Crystal; Symmetry; System; measured; Functional; Remark; Result
MoSeS; P-6m2, no. 187; -; -; r2SCAN+rVV10 and r2SCAN; signs depend on the cell's orientation; piezoelectric stress coefficient (e22) 0.00 C/m²
AlIn2P3; I-4m2, no. 119; at 300 K; -; r2SCAN; -; "frequency below which heat is carried (50%) 46 cm-1; frequency below which heat is carried (90%) 133 cm-1"
VAlO4; I-4, no. 82; positive charge carriers (holes); -; r2SCAN with spin–orbit coupling; -; "Seebeck coefficient at 300 K (doping 1e+18 per cm³) 779 μV/K; Seebeck coefficient at 300 K (doping 1e+19 per cm³) 580 μV/K; Seebeck coefficient at 300 K (doping 1e+20 per cm³) 382 μV/K; Seebeck coefficient at 300 K (doping 1e+21 per cm³) 184 μV/K"
AgNiAuO4; Imma; -; -; r2SCAN+U; without LO-TO splitting; highest zone-center phonon 581 cm⁻¹
SrPd2As2; I4/mmm; -; electron–phonon coupling constant = 0.443 (by McMillan's formula, inverted McMillan formula from Tc and the Debye temperature), superconducting temperature = 0.92 K (ThCr2Si2 type, collapsed tetragonal); r2SCAN; -; "electron phonon coupling lambda 0.63; three lowest branches share of lambda 57 %; superconducting temperature 1.5 K; superconducting temperature anisotropic 1.9 K; superconducting temperature by McMillan's formula 1.7 K; superconducting temperature by Allen and Dynes formula 1.8 K"
ScAuS2; R-3m, no. 166; at 300 K; -; r2SCAN; -; "cubic forces at classical thermal displacements percent of harmonic 21; four phonon percent of heat carrying phonons scattering 13; tunnelling percent of conductivity 1"
Ga2Ca2GeO7; P21, no. 4; -; -; r2SCAN; without LO-TO splitting; highest zone-center phonon 840 cm⁻¹
PuBr3-type DyCl3; -; positive charge carriers (holes); -; r2SCAN with spin–orbit coupling; -; "Seebeck coefficient at 600 K (doping 1e+18 per cm³) 672 μV/K; Seebeck coefficient at 600 K (doping 1e+19 per cm³) 474 μV/K; Seebeck coefficient at 600 K (doping 1e+20 per cm³) 280 μV/K; Seebeck coefficient at 600 K (doping 1e+21 per cm³) 114 μV/K"
Sc2NiAg; P4/mmm; -; -; r2SCAN; -; "root mean square Fermi speed 0.54 ×10⁶ m/s; coupling weighted logarithmic mean phonon energy 11 meV; coupling weighted root mean square phonon energy 14 meV; lambda times mean square phonon energy 110 meV²; phonon energy below which half of lambda lies 9.6 meV; highest phonon energy 32 meV"
ordered In0.75Al0.25Sb; P-43m, no. 215; -; -; r2SCAN+rVV10; -; "highest phonon frequency 301 cm-1; highest longitudinal phonon frequency at gamma 300 cm-1; mean phonon frequency 137 cm-1; Debye temperature of the mean phonon frequency 263 K; widest phonon gap 98 cm-1; zero point energy 25.5 meV/atom"
BaGe2O5; Cmce, no. 64; -; -; r2SCAN; -; "rms displacement at 298 K (Ba, a) 0.069 Å; rms displacement at 298 K (Ba, b) 0.072 Å; rms displacement at 298 K (Ba, c) 0.096 Å; rms displacement at 298 K (Ge, a) 0.059 Å; rms displacement at 298 K (Ge, b) 0.060 Å; rms displacement at 298 K (Ge, c) 0.067 Å"
Cd3Mg2TeS4; I-4m2, no. 119; negative charge carriers (e⁻); -; HSE06 with spin–orbit coupling; -; "Seebeck coefficient at 300 K (doping 1e+18 per cm³) -286 μV/K; Seebeck coefficient at 300 K (doping 1e+19 per cm³) -116 μV/K; Seebeck coefficient at 300 K (doping 1e+20 per cm³) -31 μV/K"
SnMnS3; Pnma, no. 62; at 300 K; -; r2SCAN+rVV10; -; "median free path (heat carriers) 6.8 nm; median speed (heat carriers) 1.8 km/s; median lifetime (heat carriers) 3.9 ps"
FeTaB; P-62m, no. 189; -; -; r2SCAN; -; "highest phonon frequency 635 cm-1; mean phonon frequency 320 cm-1; Debye temperature of the mean phonon frequency 613 K; widest phonon gap 153 cm-1; zero point energy 59.4 meV/atom; isochoric specific heat at 298 K 0.243 J/(g K)"
half-Heusler SnIrNb; -; -; -; HSE06 with spin–orbit coupling; -; undoped carriers of each sign (900 K) 8e+16 per cm³
cadmoselite (CdSe); -; positive charge carriers (holes); -; HSE06 with spin–orbit coupling; -; "Seebeck coefficient at 900 K (doping 1e+18 per cm³) 664 μV/K; Seebeck coefficient at 900 K (doping 1e+19 per cm³) 466 μV/K; Seebeck coefficient at 900 K (doping 1e+20 per cm³) 273 μV/K; Seebeck coefficient at 900 K (doping 1e+21 per cm³) 119 μV/K"